Simulation summary

When TiSnSe$_4$ (P-3m1) ((0001) biaxial strain, ε$_∥$ = +1%) is calculated with DFT-r2SCAN, the density of states within about 0.4 eV of the Fermi energy is 0.192 states/eV per atom.
When MnFePd$_3$Ni$_3$ (Pmmm) is calculated with DFT-PBEsol, the density of states within about 0.4 eV of the Fermi energy is 0.747 states/eV per atom, the near-E$_F$ spin polarization is -28.18 % and the maximum local spin moment is 3.634 μ_B.
We ran rev-vdW-DF2 on the neutral point defect Al$_{\mathrm{Ru}}$ in Heusler TiRu$_2$Al (Fm-3m) (supercell of 32 atoms) (remark: doubtful) and found that its density of states within about 0.4 eV of the Fermi energy is 0.557 states/eV per atom.
When the point defect Mn$_{\mathrm{Fe}}$ in FeCo$_2$B (Pnma) (12.5% Mn doping) is calculated with DFT-PBEsol, the density of states within about 0.4 eV of the Fermi energy is 0.943 states/eV per atom, the near-E$_F$ spin polarization is -46.50 %, the net spin magnetic moment per cell is 36.07 μ_B and the maximum local spin moment is 2.638 μ_B.
We ran optB88-vdW on NbW2MoSe8 (P-6m2) and found that its density of states within about 0.4 eV of the Fermi energy is 0.241 states/eV per atom.
We ran DFT-PBE on a neutral H interstitial in NiSbTe4 (P2/m) (24-atom cell) and found that its density of states within about 0.4 eV of the Fermi energy is 0.553 states/eV per atom.
We ran DFT (LDA) on the neutral point defect H$_{\mathrm{i}}$ in Cu (Fm-3m) (supercell of 27 atoms) and found that its density of states within about 0.4 eV of the Fermi energy is 0.285 states/eV per atom.
We ran DFT-PBE on the point defect O$_{\mathrm{N}}$ (site 4 of 4) in Ti$_5$Nb$_2$C$_3$N$_4$ (R3m) (8.33% O doping) and found that its density of states within about 0.4 eV of the Fermi energy is 0.353 states/eV per atom.
When Co3NiSi8 (Pmmm) is calculated with DFT (LDA), the density of states within about 0.4 eV of the Fermi energy is 0.251 states/eV per atom.
We ran AM05 on β-MnO$_2$ and found that its density of states within about 0.4 eV of the Fermi energy is 0.310 states/eV per atom and its maximum local spin moment is 2.408 μ_B. Measurements on it find an ordered moment of 2.34 μB (rutile, for Mn, neutron scattering).
We ran DFT (LDA) on W substituting for Mo in NbMoSe4 (P-6m2) (1 in 4) and found that its density of states within about 0.4 eV of the Fermi energy is 0.405 states/eV per atom.
When the point defect Ga$_{\mathrm{Ge}}$ (site 4 of 6) in SnGe$_6$Pb (P3m1) (on 1 of 24 sublattice sites) is calculated with PW91, the density of states within about 0.4 eV of the Fermi energy is 0.115 states/eV per atom.
We ran DFT-PBEsol on vanadium on the tungsten site in HfWO$_4$ (Cmmm) (on 1 of 4 sublattice sites) and found that its density of states within about 0.4 eV of the Fermi energy is 0.658 states/eV per atom.
When Y$_3$Pd$_4$ (R-3) is calculated with DFT (LDA), the density of states within about 0.4 eV of the Fermi energy is 0.524 states/eV per atom.
We ran DFT-PBE on the neutral point defect V$_{\mathrm{Mo}}$ (site 1 of 2) in WMoN$_2$ (Pmm2) (supercell of 32 atoms) and found that its density of states within about 0.4 eV of the Fermi energy is 0.455 states/eV per atom.
When P substituting for S (site 1 of 3) in NbMoS3Se (P3m1) (1 in 12) is calculated with r2SCAN+D3(BJ) (remark: doubtful: the cells may differ in a second way, such as a distortion that only some of them made, so their differences needn't come from the stated change), the density of states within about 0.4 eV of the Fermi energy is 0.407 states/eV per atom.
We ran DFT-PBEsol on TaNbCP (P-6m2) and found that its density of states within about 0.4 eV of the Fermi energy is 0.472 states/eV per atom.
We ran DFT (LDA) on the point defect Nb$_{\mathrm{W}}$ (site 2 of 2) in W$_2$MoVS$_8$ (Pmm2) (on 1 of 4 sublattice sites) and found that its density of states within about 0.4 eV of the Fermi energy is 0.316 states/eV per atom, its net spin magnetic moment per cell is 0.000 μ_B and its maximum local spin moment is 0.000 μ_B.
When Ta substituting for Zr in D023 ZrAl3 (I4/mmm) (25% Ta) is calculated with DFT-PBEsol, the density of states within about 0.4 eV of the Fermi energy is 0.280 states/eV per atom.
When the point defect Ta$_{\mathrm{Hf}}$ in HfZrC (Pmn2$_1$) (on 1 of 8 sublattice sites) is calculated with r2SCAN+SOC, the density of states within about 0.4 eV of the Fermi energy is 0.544 states/eV per atom.
We ran DFT-PBE on the neutral point defect V$_{\mathrm{N}}$ (next to 3 Ta and 1 W) in TaWN$_2$ (P3m1) (biaxially strained by +0.8% in the (0001) plane, cell of 32 atoms) and found that its density of states within about 0.4 eV of the Fermi energy is 0.479 states/eV per atom.
We ran DFT-PBEsol on TaNb$_2$AsP$_2$ (Cm) and found that its density of states within about 0.4 eV of the Fermi energy is 0.236 states/eV per atom and its energy of mixing ΔE$_{mix}$ (reference states: Nb$_3$AsP$_2$ and Ta$_3$AsP$_2$, both in space group Cm) is -0.082 meV/atom.
We ran PBE+D3(BJ) on InNbSe2Te2 (P2/m) (remark: doubtful: the average over energy may be far from the value at the Fermi level itself, and can even change the other way) and found that its density of states within about 0.4 eV of the Fermi energy is 0.445 states/eV per atom.
We ran DFT-PBEsol on the neutral point defect V$_{\mathrm{C}}$ (site 3 of 5) in MoSi$_4$C$_5$ (P3m1) (supercell of 40 atoms) and found that its density of states within about 0.4 eV of the Fermi energy is 0.251 states/eV per atom.
When Hf$_4$C$_3$N (Pm-3m) is calculated with WC (remark: doubtful: the k-mesh, or the interpolation on it, may be too coarse), the density of states within about 0.4 eV of the Fermi energy is 0.194 states/eV per atom.
We ran DFT-PBEsol on the point defect Ge$_{\mathrm{Si}}$ (next to 2 Si, 4 Ti and 3 Zr) in ZrTiSi$_2$ (Pmn2$_1$) (on 1 of 16 sublattice sites) and found that its density of states within about 0.4 eV of the Fermi energy is 0.367 states/eV per atom.
We ran rVV10 on orthorhombic PdSe$_2$ (Pbca) and found that its density of states within about 0.4 eV of the Fermi energy is 0.589 states/eV per atom.
We ran SCAN on MoReS4 (P-1) and found that its density of states within about 0.4 eV of the Fermi energy is 0.389 states/eV per atom.
When the neutral point defect V$_{\mathrm{Si}}$ (next to 4 Ni) in CoNi$_3$Si$_8$ (Cmmm) (supercell of 24 atoms) is calculated with DFT-r2SCAN, the density of states within about 0.4 eV of the Fermi energy is 0.244 states/eV per atom.
When Hf$_3$Zr$_2$TiN$_6$ (C2/m) is calculated with DFT-PBEsol, the density of states within about 0.4 eV of the Fermi energy is 0.336 states/eV per atom.
When the point defect Sb$_{\mathrm{Se}}$ (next to 3 Ti) in TiMoS$_2$Se$_2$ (P3m1) (on 1 of 8 sublattice sites) is calculated with DFT (LDA), the density of states within about 0.4 eV of the Fermi energy is 0.345 states/eV per atom.
When the point defect Zr$_{\mathrm{Hf}}$ (next to 3 C and 3 N) in Hf$_2$CN (R-3m) (25% Zr doping) is calculated with DFT-PBEsol, the density of states within about 0.4 eV of the Fermi energy is 0.241 states/eV per atom.